crystal  space group  theory  result  experiment
CaLa2VO6  R-3  HSE06 hybrid DFT  volumetric mass density 5.831 g/cm3; mean NN distance 2.054 Å; unit-cell edge length a 5.828 Å; cell parameter along the c axis 13.50 Å; ⟨dNN⟩ (Ca site, 6-fold coordination) 2.272 Å  -
IrO2  P42/mnm  r2SCAN meta-GGA  volumetric mass density 11.70 g/cm3; mean NN distance 1.958 Å; unit-cell edge length a 4.487 Å; cell parameter along the c axis 3.162 Å; average distance from Ir to its 6 nearest neighbors 1.982 Å  density = 11.7 g/cm³ (tetragonal, 298 K), a = 4.505, c = 3.159 Å (powder)